According to r²SCAN, orthorhombic LuB2C4 in Cmmm has a formation energy of -0.27 eV/atom.
According to r2SCAN+D3, monoclinic Bi2RhS4Br in C2/m has a cell volume per atom of 23.9 Å³/atom.
At the r2SCAN+rVV10 level, tetragonal Cs2Tl5SbF10 in P4mm shows a net spin moment of 0.00 μB/atom.
At the r2SCAN+rVV10 level, rhombohedral Sr3Os2Tc2O12 in R32 shows a cell volume per atom of 12.4 Å³/atom.
At the r²SCAN level, orthorhombic NaCaFeN2 in P212121 shows a maximum local magnetic moment of 3.17 μ_B, a volume magnetization μ0M of 0.00 T and an E(lowest non-FM order) − E(FM) of -649 meV per magnetic atom.
According to r²SCAN, cubic Cu3Mg4ZrO12 in Im-3 has a density of 4.77 g/cm^3, a ΔE vs. competing phases of 276 meV/atom and a cohesive energy per atom of 4.63 eV/atom.
At the GGA-PBE level, tetragonal ammonium chloride in P4/nmm shows a cell volume per atom of 11.1 Å³/atom.
At the GGA-PBE level, orthorhombic cobalt monoboride in Pnma shows a cell volume per atom of 8.1 Å³/atom. As measured, it has a volume of 7.86 Å³/atom (diffraction).